Computed values

Compound & Space group & System & Method & Result & lab value \\
\hline
Mo$_{5}$Al$_{2}$ & R$\bar{3}$m & - & r2SCAN meta-GGA & DOS within ~0.2 eV of E$_{F}$ 0.600 states/eV per atom & - \\
MoNi$_{5}$Si$_{6}$ & P4mm & - & GGA-PBEsol & lowest zone-center optical phonon frequency (negative if imaginary) 92.24 cm^-1 & - \\
C$_{20}$H$_{12}$N$_{4}$S$_{4}$ & C2/c & - & PET-OMat-S+D3(BJ) (machine-learned potential) & lowest zone-center optical phonon frequency (negative if imaginary) 31.36 cm^-1 & - \\
cubic perovskite KMnCl$_{3}$ & - & -3% (111) biaxial strain & GGA-PBEsol & calculated energy band gap 2.13 eV & - \\
In2AsPS6 & Pmmn & - & AM05 & CBM effective mass 1.06 m0 & - \\
Rb$_{4}$AgI$_{5}$ & Immm & - & GGA-PBEsol & enthalpy of formation -1.32 eV per atom & - \\
rock-salt CaO & Fm-3m & +2.4% uniaxial strain along [110] & r2SCAN meta-GGA & cell volume per atom 14.0 Å^3/atom & unstrained CaO (Fm-3m): volume = 13.91 Å³/atom (diffraction) \\
SrCuSn & P63/mmc & - & r2SCAN meta-GGA & enthalpy of formation -0.45 eV per atom & - \\
SrCaNI & P$\bar{3}$m1 & - & GGA-PBEsol & lowest zone-center optical phonon frequency (negative if imaginary) 49.12 cm^-1 & - \\
BaPbTa$_{2}$O$_{6}$ & P4/mmm & +1% (001) biaxial strain & MS2 & DOS within ~0.2 eV of E$_{F}$ 0.348 states/eV per atom & - \\
BeMg$_{4}$Se$_{5}$ & I$\bar{4}$ & - & GLLB-SC & CBM effective mass 0.23 m0 & - \\
CoNi$_{12}$Cu$_{3}$ & P4/mmm & - & GGA-PBEsol & cell volume per atom 10.5 Å^3/atom & - \\
Lu4PAsSb2 & P2/m & - & PET-OMAD-S (machine-learned potential) & cell volume per atom 24.1 Å^3/atom & - \\
Ti$_{8}$NiHg$_{3}$ & P4/mmm & - & PET-OMat-S (machine-learned potential) & compression modulus 107 GPa & - \\
wurtzite MgTe & - & - & MACE-MPA-0 (machine-learned potential) & lowest zone-center optical phonon frequency (negative if imaginary) 36.44 cm^-1 & - \\
Hf$_{2}$ZrMoSe$_{8}$ & C2/m & - & PBEsol+DMFT & calculated energy band gap 0.00 eV & - \\